* TiTaNi₄ (space group F4̄3m), neutral titanium vacancy, 24-atom supercell, elemental reference states: SevenNet-l3i5 (machine-learned potential) E_f 2.27 eV
* LiAuS (space group Fddd), cadmium-on-lithium substitution, 1 out of 8: PBE (remark: doubtful: the moment doesn't fit the electron count, so bands are partly filled on this k-mesh) net μ_spin per cell 0.554 Bohr magnetons, maximum local spin moment 0.097 Bohr magnetons
* rocksalt TiN (space group Fm3̄m), (110) surface, film thickness 4.5 Å: PBEsol density of states within about 0.2 eV of the Fermi energy 0.551 states/eV per atom
* thortveitite-type Mg2As2O7 (space group C2/m), P substituting for O (site 2 of 3), 7.14% P: HSE06@PBE computed E_gap (HOMO-LUMO) 1.243 eV, net μ_spin per cell 1 Bohr magnetons, maximum local spin moment 0.321 Bohr magnetons
* C (space group Fd-3m), neutral C vacancy, 54-atom cell, from the pure elements: SevenNet-l3i5 (machine-learned potential) E_f 5.46 eV; vs experiment: C (graphite, P63/mmc): vacancy formation energy = 7 eV (experimental estimate)
* ScInGa₂O₆ (space group P3̄m1): PBEsol average volume per atom 11.3 Å^3/atom
* AuCu3-type LaPd₃, (111) surface, film thickness 4.8 Å: optB88-vdW surface energy per unit area 1.23 J/m^2
* MgTa2O6 (space group P42/mnm), (001) surface, 18.4 Å film: PBE ionization potential (IP) 7.63 eV
* CsCaH₃ (space group R3̄m), neutral oxygen in an interstitial position, biaxially strained by -1% in the (111) plane (ordered-cell indices), supercell of 45 atoms: HSE06@PBE computed max. energy gap near EF 4.161 eV, computed E_gap (HOMO-LUMO) 4.161 eV
* SiSn (space group Imm2), (010) surface, H-capped slab of thickness 6.3 Å: PBE+D3 computed Eg^dir 0.398 eV
* FeCo₄ (space group Immm), (001) surface, film thickness 18.9 Å: PBE average nearest-neighbour interatomic distance 2.449 Å, geometric slab thickness excluding atomic radii 17.39 Å, min. internuclear distance 2.390 Å
* rock-salt RbCl (space group Fm-3m), (001) surface, 13.1 Å film: PBEsol electron affinity (EA) 1.25 eV; vs experiment: RbCl (Fm-3m): electron affinity = 0.5 eV (film, photoelectric yield with synchrotron radiation)
* β-WP₂, (010) surface, film thickness 16.6 Å: LDA WF 5.14 eV
* beta-NaFeO2-type MgSiN₂, (100) surface, film thickness 13.2 Å: PBE ionization potential (IP) 4.80 eV
* Fe (space group Fm3̄m): EAM (force field) average volume per atom 12.2 Å^3/atom; vs experiment: Fe (Im-3m): volume = 11.70 Å³/atom (8 K, diffraction)
* Ge (space group Ia3̄): LDA density of states within about 0.4 eV of the Fermi energy 0.204 states/eV per atom
* Pt₃Zn₃Ge₂ (space group Pm), indium-on-zinc substitution (next to 5 Pt and 1 Zn), 1 out of 12: PBE density of states within about 0.4 eV of the Fermi energy 0.305 states/eV per atom
* Si₃C (space group P3m1), (112̄0) surface, film thickness 5.1 Å: r²SCAN average nearest-neighbour interatomic distance 1.961 Å, geometric slab thickness excluding atomic radii 4.311 Å, min. internuclear distance 1.785 Å
* rhombohedral Bi (space group R-3m), (0001) surface, 11.6 Å film: PBEsol+SOC (remark: doubtful) density of states within about 0.2 eV of the Fermi energy 0.195 states/eV per atom
* ScTaB₂ (space group Pmn2₁), (100) surface, film thickness 6.3 Å: PBEsol average nearest-neighbour interatomic distance 2.049 Å, geometric slab thickness excluding atomic radii 5.089 Å, min. internuclear distance 1.731 Å
* BiSb (space group P2/c), (001) surface, film thickness 9.6 Å: PBE (remark: doubtful: it includes the strain energy of another functional's geometry) surface energy per unit area 0.30 J/m^2
* PdPt₅Ge₃ (space group Amm2), (010) surface, film thickness 17.6 Å: LDA (remark: doubtful: it includes the strain energy of another functional's geometry) surface energy per unit area 1.85 J/m^2
* InAlSb₂ (space group R3m), (112̄0) surface, film thickness 9.1 Å: PET-MAD-S 1.6+D3(BJ) (machine-learned potential) surface energy per unit area 0.64 J/m^2
* Al₂In₂BP₅ (space group Cm): r²SCAN mass per unit volume 3.675 g cm⁻³, average nearest-neighbour interatomic distance 2.254 Å, lattice constant a 12.75 Å, b-axis lattice constant 3.825 Å, lattice parameter c 9.464 Å, conventional unit cell angle β 118.4 degrees
* IrRh₂Al₃ (space group C2/m): PET-OMat-S (machine-learned potential) (remark: without LO-TO splitting) highest phonon wavenumber at q = 0 (without LO–TO splitting) 340 cm^-1
* RhPt (space group P4/mmm), (110) surface, film thickness 9.6 Å: PBEsol density of states within about 0.2 eV of the Fermi energy 1.886 states/eV per atom
* Li₅CuCl₆ (space group P3m1), sodium-on-lithium substitution (site 2 of 5), 1 out of 15: MACE-MPA-0+D3(BJ) (machine-learned potential) substitution energy 0.30 eV
* AgO₄I (space group I4̄2m), (100) surface, film thickness 13.0 Å: r²SCAN (remark: doubtful: it includes the strain energy of another functional's geometry) surface energy per unit area 0.20 J/m^2
* LaAuGe (space group P6₃mc), neutral germanium vacancy, 24-atom supercell, elemental reference states: SevenNet-0 (machine-learned potential) E_f 1.49 eV
* CrNbS₂Se₂ (space group P2/m): rev-vdW-DF2 density of states within about 0.2 eV of the Fermi energy 0.439 states/eV per atom, spin polarization around the Fermi energy 17.19 %, maximum local spin moment 2.397 Bohr magnetons
* TaTiAl8 (space group P2/m), Pb substituting for Al (site 1 of 4), 1 in 32: revPBE (remark: doubtful: it includes the strain energy of another functional's geometry) substitution energy 1.43 eV
* HfZrS₄ (space group P2/m), ultrathin sheet, 2 monolayers: PBEsol electron affinity (EA) 5.41 eV